Simulation summary

When strontium magnesium tetrafluoride (SrMgF4) (R-3m) is calculated with PET-MAD-S 1.6 (machine-learned potential), the lowest optical phonon at the zone centre (negative if imaginary) is -118.9 cm⁻¹.

When CoAgAl2 (P4/mmm) is calculated with MACE-MPA-0 (machine-learned potential), the bulk modulus is 140 GPa.

When Al3GaAs4 (P-43m) (-1.5% equibiaxial strain in (111)) is calculated with DFT (PBEsol) (remark: without LO-TO splitting), the top optical phonon is 382 cm⁻¹.

When cubic caesium lead fluoride (+1.5% (001) biaxial strain, out-of-plane dimension fixed) is calculated with PET-OMAD-S (machine-learned potential), the energy relative to the unstrained cell is 3.190 meV/atom and the mean in-plane stress, positive in tension is 1.462 GPa.

When GeScSbTe4 (R3m) is calculated with DFT-LDA (remark: doubtful: it includes the strain energy of another functional's geometry), the energy of formation is -0.47 eV per atom.

When sodium metabismuthate (NaBiO3) (R3c) is calculated with DFT-LDA (remark: without LO-TO splitting), the top optical phonon is 604 cm⁻¹.

When TaNb2N3 (R32) (-3% (0001) biaxial strain, out-of-plane dimension fixed) is calculated with DFT (PBEsol), the energy relative to the unstrained cell is 55.48 meV/atom and the mean in-plane stress, positive in tension is -29.33 GPa.

We ran HSE06@PBE on calcium zirconium trioxide (CaZrO3) (Cm) and found that its calculated band gap is 4.94 eV.

In experiments on unstrained SiC (6H, P63mc), the band gap is 2.86 eV (300 K). When 6H-carborundum (P6_3mc) (+1.5% equibiaxial strain in (0001)) is calculated with GLLB-SC, the calculated band gap is 3.29 eV.

When CoGe2NiSi4 (Pm) is calculated with DFT (PBEsol), the density of states within about 0.2 eV of the Fermi level is 0.390 states/eV per atom.

We ran DFT (r2SCAN) on SiGe5P8 (Pm) and found that its mean distance from the P site to its 3 nearest neighbours is 2.323 Å.

When SrZrC4 (C2/m) is calculated with DFT (PBEsol), the density of states at the Fermi level is 0.271 states/eV per atom.

When AlBN2 (R3m) is calculated with DFT (PBE) (remark: doubtful), the hole mass (harmonic mean over directions) is 0.701 m_e.

In the lab, unstrained Nb2AlC (P63/mmc) shows a = 3.106 Å (powder, X-ray diffraction) and a density of 6.34 g/cm³ (polycrystal). When 211 MAX phase Nb2AlC (+0.8% equibiaxial strain in (11-20)) is calculated with DFT (PBEsol), the lattice constant a is 3.104 Å, the lattice constant c is 13.95 Å, the density is 6.455 g/cm³, the mean distance to the nearest neighbour is 2.345 Å, the shortest distance from C to its first shell of neighbours is 2.169 Å and the longest distance from C to its first shell of neighbours is 2.179 Å.

Measurements on unstrained AlPO4 (phase not stated) find a static permittivity of 3 (microwave dielectric ceramic). When aluminum orthophosphate (AlPO4) (I-4) (+2% (001) biaxial strain, out-of-plane dimension fixed) is calculated with DFT (r2SCAN), the static permittivity is 3.6.

When VNbO4 (Cmmm) (+1% (001) biaxial strain, out-of-plane dimension fixed) is calculated with DFT (PBEsol), the net moment is 0.31 μB per atom.